Computed values

When TiNi2Al5 [I4/mmm] is calculated with GGA-PBEsol, the volume is 13.6 Å³ per atom.
In experiments on Ag2Mo2O7 (P-1), the volume is 13.37 Å³/atom (diffraction). We ran r2SCAN+rVV10 on Ag2Mo2O7 [P-1] and found that its volume is 13.1 Å³ per atom.